DFT results

Formula; Symmetry; Case; experiment; Theory; Volume [Å³/atom]
hexagonal LiAuTe; No. 194; -; -; PET-MAD-S 1.6 (machine-learned potential); 24.0
zinc-blende cadmium sulfide; -; -; volume = 24.81 Å³/atom (diffraction); PW91; 26.1
hexagonal WMoCo₆; No. 187; -0.8% biaxial strain in the (11-20) plane; -; PBE; 11.4
orthorhombic Fe₃CoNi; No. 42; -1.2% biaxial strain in the (100) plane; -; MEAM (force field); 11.5